Computed values

Compound & Space group & Case & lab value & Method & Remark & Result \\
\hline
BaTa$_{3}$O$_{6}$ & R3m, #160 & - & - & LDA & doubtful: it includes the strain energy of another functional's geometry & formation energy -2.62 eV per atom \\
Zn$_{3}$GeO$_{4}$ & Cm, #8 & under 6 GPa & - & PET-OMat-S (machine-learned potential) & - & volume 12.5 Å³ per atom \\
rhombohedral barium titanate & R3m, #160 & under biaxial strain of -3% in the (0001) plane & - & PBEsol & - & strain normal to the (0001) plane 1.190 % \\
Ag$_{2}$Cu$_{3}$AuSn$_{2}$ & Pm, #6 & under biaxial strain of +1% in the (001) plane & - & revPBE & - & density of states within about 0.2 eV of the Fermi level 0.270 states/eV per atom \\
Al$_{3}$GaN$_{4}$ & Pm$\bar{3}$m, #221 & under 16 GPa & Al0.75Ga0.25N (alloy, wurtzite, P63mc): band gap 5.25 eV (film, 300 K, deep-UV photoluminescence) & HSE06@PBE & - & theoretical smallest direct gap 3.781 eV \\
Bi$_{3}$As$_{5}$ & R3m, #160 & - & - & PBE+D3 & - & theoretical band gap 0.00 eV \\
Ta3Nb5N8 & Pm & at 8 GPa & - & PBEsol & - & longest distance from N to its first shell of neighbours 2.197 Å; change in volume -2.163 % \\
vacancy-ordered double perovskite cesium hexachlorostannate & - & - & optical gap 3.97 eV (cubic vacancy-ordered double perovskite, powder, UV-visible reflectance/absorption) & GW (G0W0 from PBE) & - & theoretical band gap 5.26 eV \\